Calculated properties

crystal; space group; system; functional; remark; result; observed
Ag2CO3; P63/mmc; -; PBEsol+D3; -; cell volume per atom 13.2 Å³/atom; Ag2CO3 (P21/m): volume 12.57 Å³/atom (diffraction)
ordered W0.5Mo0.5S0.5Te1.5; P3m1; neutral tellurium self-interstitial (Te(i)), 24-atom cell; r²SCAN+rVV10; -; largest displacement magnitude among host-lattice atoms 0.499 Å; -
CdZn2S3; Cmc21; -; PET-OMat-S (machine-learned potential); -; ΔH_mix relative to CdS (P63mc) and ZnS (P63mc) 4.711 meV/atom; -
In3GaO6; R3; -; PBEsol+D3(BJ); -; ΔH_mix relative to In2O3 (R-3c) and Ga2O3 (R-3c) 17.78 meV/atom; -
rock salt RbH(110) surface; -; 4.2 Å film; PBE+D4; -; electron affinity 0.87 eV; -
Pt3Ge(010) surface; C2/m; 11.7 Å film; DFT-PBEsol; -; calculated E_gap 0.00 eV; -
CdSb(001) surface; Pbca; 17.1 Å film; DFT-PBEsol; -; surface formation energy 0.32 J m⁻²; -
SnHfO4; C2/m; -; DFT-PBE; -; bulk modulus B_0 160 GPa; -
NbSi2C3; P3m1; neutral carbon-on-silicon antisite (CSi) (site 1 of 2), 24-atom cell, from the pure elements; SCAN; doubtful: it includes the strain energy of another functional's geometry; E_form 4.03 eV; -
In4GaBAl2Sb8; Cm; -; MACE-MPA-0 (machine-learned potential); -; bulk modulus B_0 45 GPa; -
SnGe2N4; R3m; Al substituting for Ge (4-fold site), 1 in 8; DFT-PBEsol; -; "total spin moment per cell 0.998 μ_B; max. atomic spin moment m_s 0.070 μ_B"; -
CrCS(100) surface; Pmn21; 5.8 Å film; DFT (LDA); doubtful: the cells may differ in a second way, such as a distortion that only some of them made, so their differences needn't come from the stated change; WF 4.95 eV; -
ordered Sn0.2Si0.3Ge0.5; Cm; neutral silicon vacancy (VSi) (site 1 of 2), 30-atom cell, from the pure elements; vdW-DF-C09; doubtful: it includes the strain energy of another functional's geometry; E_form 1.78 eV; -
SnMgSSe(11-20) surface; R3m; 7.8 Å film; DFT (LDA); -; VBM depth below vacuum 4.90 eV; -
Sc2AlN3; Immm; -; DFT-PBEsol; -; formation enthalpy -1.74 eV atom⁻¹; -
AgP2BiSe6; P21; -; PET-OMat-S (machine-learned potential); -; cell volume per atom 29.5 Å³/atom; AgP2BiSe6 (R-3): volume 25.30 Å³/atom (293 K, diffraction)
Zr2Cu; C2/m; -; DFT-PBEsol; -; formation enthalpy -0.09 eV atom⁻¹; Zr2Cu (I4/mmm): formation enthalpy -33 kJ/mol (by calorimetry)
ZnAg5Sb2; C2; far pair; DFT-PBEsol; -; closest separation of the Zn atom pair 4.167 Å; -
WZ AlAs(11-20) surface; -; 8.0 Å film; DFT-PBEsol; -; electron affinity 3.92 eV; AlAs (F-43m): electron affinity 3.5 eV (approximate value)
InTe; Fm-3m; (001) surface, 15.7 Å film; SevenNet-0 (machine-learned potential); -; surface formation energy 0.10 J m⁻²; -
YBiAlGaO6; R3; -; SCAN; -; calculated E_gap 3.25 eV; -
OsMg2H6(111) surface; Fm-3m; 15.3 Å film; DFT-PBEsol; -; electron affinity 1.99 eV; -
Ni4Ti3; R-3; platinum at the nickel position (PtNi) (8-fold site), 6.25% Pt; DFT-r2SCAN; -; density of electronic states g(E) within roughly 0.4 eV on either side of the Fermi level 0.806 states/eV per atom; -
ordered Si0.5Ge0.5; P3m1; neutral germanium vacancy (VGe) (site 2 of 4), 32-atom cell, Ge-rich; MACE-MPA-0 (machine-learned potential); -; E_form 2.49 eV; -
2H-LiNbS2; P63/mmc; (10-10) surface, 5.8 Å film; HSE06@PBE; doubtful: the step to a band edge, which was taken from another method's bands, may not hold here; electron affinity 4.15 eV; -
AuCoSi2(100) surface; Pmn21; 10.5 Å film; DFT-PBE; -; calculated E_gap 0.00 eV; -
wurtzite GaSb; P63mc; (11-20) surface, 6.4 Å film; DFT-r2SCAN; -; surface formation energy 0.51 J m⁻²; -
InBAs2; R3m; -; DFT (LDA); -; cell volume per atom 20.0 Å³/atom; -
CaZn3Se4; Amm2; -; DFT-PBE; -; calculated E_gap 1.28 eV; -
Al2CS; R-3m; -; PET-OMAD-S (machine-learned potential); -; "isotropic shear modulus μ (Hill approximation) 119.8 GPa; VRH Young's modulus 284.9 GPa; C11 360.1 GPa; C12 56.15 GPa; C13 44.32 GPa; C33 362.9 GPa"; -
RuMo(11-20) surface; P-6m2; 9.6 Å film; PET-MAD-S 1.6 (machine-learned potential); -; surface formation energy 2.83 J m⁻²; -
ordered Cd0.5Mg0.5S; P3m1; neutral cadmium vacancy (VCd), 36-atom cell; DFT-r2SCAN; -; "total spin moment per cell 2 μ_B; max. atomic spin moment m_s 0.267 μ_B"; -